Computed values

Within GFN1-xTB (tight binding), germanium-II is found to have a bulk modulus of 100 GPa. Measurements on Ge (Fd-3m) find a bulk modulus of 77.2 GPa (isothermal).
Within DFT-LDA, ScInN₂ (C2/m, no. 12) (+1.5% biaxial strain in the (001) plane) is found to have a lattice constant a of 14.20 Å, a lattice constant b of 3.272 Å, a lattice constant c of 6.299 Å, a density of 6.585 g/cm³, a mean distance to the nearest neighbour of 2.243 Å and a shortest distance from N to its first shell of neighbours of 2.205 Å.
Within DFT (PBEsol), Si₉C (Imm2, no. 44) is found to have a volume of 17.7 Å³/atom.
Within PBEsol+D3, InAlSb₂ (Pmm2, no. 25) is found to have a density of states within about 0.2 eV of the Fermi level of 0.424 states/eV per atom and a mean Fermi velocity of 9.543 10⁵ m/s.
Ti₂SiGe (Pmmm, no. 47) (-1.5% biaxial strain in the (001) plane) was studied in DFT (PBE), where its density of states within about 0.2 eV of the Fermi level equals 0.610 states/eV per atom, its mean Fermi velocity equals 3.443 10⁵ m/s, its energy relative to the unstrained cell equals 5.770 meV/atom and its mean in-plane stress, positive in tension equals -3.768 GPa.
Within EAM (force field), Fe₃Ni₂ (P4/mmm, no. 123) (+1% biaxial strain in the (001) plane) (remark: doubtful: it relaxed to a cell whose proportions differ from the given one's by over 8%) is found to have a volume of 10.6 Å³/atom.
Within DFT (PBE), HfTiSi₂ (Cmmm, no. 65) is found to have a volume of 16.2 Å³/atom.
Within DFT (PBE), WMoGeSi₃ (Amm2, no. 38) (-0.75% uniaxial strain along [010]) is found to have an energy relative to the unstrained cell of 1.020 meV/atom and a uniaxial stress, positive in tension of -3.154 GPa.
Within PET-MAD-S 1.6 (machine-learned potential), Cu₂HfWO₆ (R3̄, no. 148) is found to have a lowest optical phonon at the zone centre (negative if imaginary) of 87.43 cm⁻¹.
Within SevenNet-l3i5 (machine-learned potential), TaWC₂ (P3̄m1, no. 164) is found to have a lowest optical phonon at the zone centre (negative if imaginary) of 64.64 cm⁻¹.
Cr₂WVN₄ (P3m1, no. 156) was studied in PW91, where its density of states within about 0.4 eV of the Fermi level equals 0.566 states/eV per atom.
TaNbV₂O₁₀ (P4, no. 75) was studied in PET-OMAD-S (machine-learned potential), where its volume equals 13.2 Å³/atom.
inverse perovskite Ba₃PbO was studied in DFT (PBEsol), where its lattice constant a equals 5.411 Å, its density equals 6.658 g/cm³ and its mean distance to the nearest neighbour equals 2.930 Å. As measured, it has a = 5.459 Å (diffraction).
RbLiTaNbO6 (R3m) was studied in PW91, where its hole mass (harmonic mean over directions) equals 1.515 m_e.
Within MACE-MPA-0 (machine-learned potential), InBSb₂ (P3m1, no. 156) (remark: without LO-TO splitting) is found to have a highest zone-center phonon frequency of 496 cm-1.
GaAlO₃ (Pm3̄m, no. 221) was studied in DFT (PBEsol), where its formation energy equals -1.66 eV/atom.
TiV₂NbO₈ (Cmmm, no. 65) (+2.4% biaxial strain in the (100) plane, other dimensions held) was studied in r2SCAN meta-GGA, where its density of states within about 0.4 eV of the Fermi level equals 0.319 states/eV per atom, its spin polarisation near the Fermi level equals 99.75 %, its largest spin moment on one atom equals 1.177 μB and its mean in-plane stress, positive in tension equals 13.37 GPa.
Within r2SCAN meta-GGA, BaFe4Sb12 (Im-3) (remark: doubtful: it includes the strain energy of another functional's geometry) is found to have a formation energy of -0.10 eV/atom.
Within PBE+D3(BJ), 3R-tungsten disulfide (-1.5% biaxial strain in the (0001) plane) is found to have an energy relative to the unstrained cell of 7.807 meV/atom and a mean in-plane stress, positive in tension of -4.795 GPa.
calcium phosphide (P3̄m1, no. 164) (+1% uniaxial strain along [11-20]) was studied in GW (G0W0 from PBE), where its calculated band gap equals 1.74 eV.
Within r2SCAN+D3(BJ)-ATM, Cs2SiF6 (Fm-3m) is found to have a formation energy of -3.45 eV/atom. In experiments on Cs2SiF6 (Fm-3m), the formation enthalpy is -2801 kJ/mol (298 K).
HfWSi4 (Amm2) (on the lattice of TiWSi4) was studied in r2SCAN meta-GGA, where its mean distance to the nearest neighbour equals 2.538 Å and its mean distance from the Hf site to its 10 nearest neighbours equals 2.692 Å.
Within DFT (PBEsol), distrontium rhodate (I4/mmm, no. 139) is found to have a volume of 13.4 Å³/atom.
Within SevenNet-0 (machine-learned potential), zirconium silicate (C2, no. 5) is found to have a volume of 24.0 Å³/atom. Experimentally, ZrSiO4 (I41/amd) has a volume of 10.99 Å³/atom (diffraction).